First-principles data

Compound & Space group & System & Method & Remark & Result & observed \\
\hline
sphalerite ZnTe & - & W at the Zn position (W_Zn), on 1 of 16 sublattice sites & MN15 & doubtful & calculated largest Eg near the Fermi energy 2.334 eV & undoped ZnTe (F-43m): band gap = 2.26 eV \\
(11-20) Zr4SnC2Se surface & P-6m2, #187 & 5.1 Å thick & PET-MAD-S 1.6 (machine-learned potential) & - & surface formation energy 2.07 J/m2 & - \\
W2Mo3AlN6 & P3m1, #156 & neutral vacancy on the Mo sublattice (V_Mo) (site 3 of 3), calculated in a cell of 48 atoms & HSE06 hybrid DFT & - & near-Fermi-level density of states (DOS, window half-width ≈ 0.4 eV) 0.406 states/eV per atom & - \\
Ag3CuO2 & R-3m, #166 & - & LC-ωPBE & - & calculated largest Eg near the Fermi energy 6.615 eV; calculated E_LUMO − E_HOMO 6.615 eV & - \\
Ta2Te3 & - & S at the Te position (S_Te) (site 1 of 3) in a sheet, on 1 of 18 sublattice sites & r2SCAN meta-GGA & - & near-Fermi-level density of states (DOS, window half-width ≈ 0.4 eV) 0.333 states/eV per atom & - \\
(100) Y5CS5 surface & C2/m, #12 & 5.7 Å thick & HSE12 & - & calculated band gap 0.00 eV & - \\
NbMn4In & F-43m & - & r2SCAN meta-GGA & - & near-Fermi-level density of states (DOS, window half-width ≈ 0.4 eV) 0.589 states/eV per atom; DOS spin polarization near EF -14.59 %; highest spin moment of any atom 3.848 Bohr magnetons & - \\
Gd2Zr2O7 & Fd-3m & S substituting for O (next to 2 Zr), 1 in 28 & HSE06 hybrid DFT & - & calculated largest Eg near the Fermi energy 4.513 eV; calculated E_LUMO − E_HOMO 4.513 eV; total spin moment per cell 56 Bohr magnetons; highest spin moment of any atom 6.942 Bohr magnetons & - \\
Tl2O2ClBr & Pmm2, #25 & 2D sheet, number of layers: 3 & MS1 & doubtful & E_vac − E_CBM 7.02 eV & - \\
(010) CdSnZnO3 surface & P2_1/m, #11 & 8.8 Å thick & TM & doubtful & calculated minimum direct band gap 1.152 eV & - \\
Ti6CuAl & P-6m2, #187 & - & r2SCAN meta-GGA & - & cell length a 5.660 Å; unit-cell parameter c 4.633 Å & - \\
ScPt2Si2 & P4/nmm & - & DFT (PBEsol) & - & volume per atom 15.9 A^3/atom & - \\
Sr4IrO6 & R-3c, #167 & - & r2SCAN+D3(BJ)-ATM & - & highest spin moment of any atom 0.514 Bohr magnetons & - \\
Ge2HfTiO6 & R3m, #160 & neutral vacancy on the Ge sublattice (V_Ge) (site 1 of 2), calculated in a cell of 40 atoms & r2SCAN meta-GGA & - & calculated largest Eg near the Fermi energy 2.537 eV; calculated E_LUMO − E_HOMO 0.000 eV & - \\
Fe3Ga2 & R-3m & (11-20) surface, 6.1 Å film & DFT (PBEsol) & - & work function Φ 4.70 eV & - \\
IrPt2PdSi4 & Pm, #6 & - & PET-MAD-S 1.6 (machine-learned potential) & - & enthalpy of formation -0.69 eV/atom & - \\
(001) V4AgTe8 surface & F-43m, #216 & 10.9 Å thick & r2SCAN meta-GGA & - & average distance from each atom to its closest neighbor 2.692 Å; slab thickness between the outermost nuclei 9.094 Å; minimum nearest-neighbour distance 2.575 Å & - \\
Sr2NiO3Cl & - & (100) film, about 8 Å thick, with V for the outermost Ni & HSE12 & - & E_vac − E_CBM 2.71 eV & - \\
B4P2AsSb & P-4m2, #115 & S at the As position (S_As), on 1 of 8 sublattice sites & r2SCAN meta-GGA & doubtful & ΔE_sub 1.23 eV & - \\
Mg2GeO4 & Fd-3m, #227 & - & HSE06+BSE & - & RI at 589 nm (incl. excitons) 1.795 & refractive index = 1.769 (powder, at 589 nm, grain immersion in white light) \\
(100) UCuSb2 surface & P4/nmm, #129 & 6.4 Å thick & optB86b-vdW+SOC & doubtful: it includes the strain energy of another functional's geometry & surface formation energy 1.20 J/m2 & - \\
Fr2Pd3Te4 & Fmmm, #69 & - & PET-MAD-S 1.6 (machine-learned potential) & - & B0 17 GPa & - \\
(110) Mo4Cr5 surface & I4/mmm, #139 & 12.6 Å thick & MS1 & - & near-Fermi-level density of states (DOS, window half-width ≈ 0.2 eV) 0.823 states/eV per atom & - \\
Ba3In2Sn3 & Cmcm, #63 & - & r2SCAN meta-GGA & - & near-Fermi-level density of states (DOS, window half-width ≈ 0.4 eV) 0.343 states/eV per atom & - \\